r2SCAN+rVV10 predicts that Zr2CN (P-3m1) has a D(E) averaged from about 0.4 eV below to about 0.4 eV above EF of 0.220 states/eV per atom.
RPBE gives Ga3PAs2 (P3m1) (under +1.5% shear between [0001] and [1-100]) a theoretical direct band gap of 0.672 eV.
Stillinger-Weber (force field) gives CdHgSSe (R3m) ((0001) biaxial strain, ε = -2%) a volume per atom of 25.7 Å³/atom.
DFT (PBEsol) predicts that ZrTiSi2 (Pmn21) (-1.5% uniaxial strain along [010]) has a volume per atom of 15.8 Å³/atom.
SevenNet-0 (machine-learned potential) gives TaWMo2N2 (P21/m) (+1.5% [100] uniaxial strain) a volume per atom of 12.4 Å³/atom.
DFT-LDA gives Al2B4N3P3 (Amm2) a directional harmonic mean hole mass ⟨1/mh*⟩⁻¹ of 0.545 m0.
PW91 predicts that rutile TiO2 (P42/mnm) (+2.25% shear strain between [100] and [001]) (remark: doubtful) has an electron effective mass m* of 0.84 m0. In the lab, unstrained TiO2 (anatase, I41/amd) shows an electron mass of 1 m_e (approximate).
PET-OMat-S (machine-learned potential) gives Co2PtNi9 (P4/mmm) a c44 of 126.1 GPa, a Poisson's ratio νH in the Hill approximation of 0.299, a longitudinal sound speed in the polycrystalline material of 5.560 km s⁻¹, a transverse acoustic velocity vT in polycrystalline form of 2.979 km s⁻¹ and a Debye temperature from elastic constants of 442.1 K.
WC gives InGa3O6 (R3) (remark: doubtful) a directional harmonic mean hole mass ⟨1/mh*⟩⁻¹ of 1.473 m0.
TASK gives NaMnAs (P4/nmm) ((110) biaxial strain, ε = +2.4%) a theoretical direct band gap of 1.795 eV.
DFT-LDA gives layered Li2MnO3 (C2/m) (-1.5% biaxial strain in the (001) plane) a lattice parameter along the a axis of 4.760 Å, a b of 8.231 Å, a c of 4.926 Å, a mass per unit volume of 4.251 g cm⁻³, a mean nearest-neighbour distance of 1.907 Å and a shortest O–neighbor distance in the first coordination shell of 1.867 Å. Experimentally, Li2MnO3 (C2/m) has a = 4.937, b = 8.532, c = 5.03 Å (diffraction, on the paper's own axes). Experimentally, unstrained Li2MnO3 (monoclinic, C2/m) has a density of 3.9 g/cm³.
DFT (PBEsol) gives Mg2Cd2Se3Te (P3m1) a volume per atom of 28.8 Å³/atom.
MACE-MPA-0 (machine-learned potential) predicts that Ge5Si3 (P3m1) (P = 1 GPa) has a volume per atom of 21.9 Å³/atom.
SevenNet-l3i5 (machine-learned potential) gives NiRu (P4/mmm) a minimum optical phonon frequency ω_min at the Γ point (imaginary modes negative) of 135.7 1/cm.
PBE+D3 predicts that AlBNAs (P-6m2) has a formation energy from the elements of -0.23 eV/atom.
AM05 predicts that Cu2NiO3 (P42/mmc) (+1.2% [110] uniaxial strain) has a D(E) averaged from about 0.4 eV below to about 0.4 eV above EF of 0.629 states/eV per atom.
r2SCAN meta-GGA predicts that HfZr2TiO8 (I-42m) (-3% uniaxial strain along [100]) has a volume per atom of 10.8 Å³/atom.
WC predicts that CdZnO2 (P-4m2) has a volume per atom of 13.9 Å³/atom.
PET-MAD-S 1.6+D3(BJ) (machine-learned potential) predicts that W3MoS8 (Imm2) (-3% [100] uniaxial strain) has an elastic strain energy of 12.38 meV atom⁻¹ and a uniaxial stress (tension positive) of -7.517 GPa.
HSE06 hybrid DFT gives CuZnSn2O6 (R3) a highest spin moment of any atom of 0.692 μB.
vdW-DF-cx gives HfNb3Si8 (C222) a D(E) averaged from about 0.4 eV below to about 0.4 eV above EF of 0.301 states/eV per atom.
DFT (PBEsol) gives Fe3RhN (Pm-3m) a D(E) averaged from about 0.2 eV below to about 0.2 eV above EF of 1.047 states/eV per atom, a spin polarization near EF of -18.46 % and a highest spin moment of any atom of 2.414 μB.
DFT (PBEsol) gives Ge2SbGaTe5 (P3m1) (-3% biaxial strain in the (0001) plane) a D(E) averaged from about 0.2 eV below to about 0.2 eV above EF of 0.355 states/eV per atom.
DFT (PBEsol) predicts that VGa2 (P6422) has a formation energy from the elements of -0.07 eV/atom.
SevenNet-l3i5 (machine-learned potential) predicts that PtPdSi (F-43m) has a G_Hill of 36.58 GPa, an E_Hill of 103.6 GPa, a c11 of 265.5 GPa, a c12 of 175.8 GPa, a c44 of 31.90 GPa and a Poisson's ratio νH in the Hill approximation of 0.416.
r2SCAN meta-GGA predicts that KNaTa2O6 (P4/mmm) has a volume per atom of 12.5 Å³/atom.
DFT (PBEsol) predicts that an isolated sheet of Mo3S4Te2 (uniaxial ε = +0.8% along the shortest lattice translation) has a lateral strain ε_lat (in-plane) of -0.171 %.
DFT (PBEsol) gives In8N5P3 (P3m1) (remark: doubtful: it includes the strain energy of another functional's geometry) a formation energy from the elements of 0.07 eV/atom.
WC predicts that Al3As2Sb (P3m1) ((0001) biaxial strain, ε = -1%) has a directional harmonic mean hole mass ⟨1/mh*⟩⁻¹ of 0.307 m0.
SevenNet-0 (machine-learned potential) predicts that InGaAlP3 (P3m1) has a volume per atom of 22.6 Å³/atom.
DFT (PBEsol) predicts that ZrMoMn2Ru4 (R-3m) has a volume per atom of 14.4 Å³/atom.
DFT (PBEsol) predicts that KTl2AsO4 (I-42m) (remark: doubtful) has an average high-frequency dielectric constant of 5.159 and a static refractive index n(0) averaged over directions of 2.271.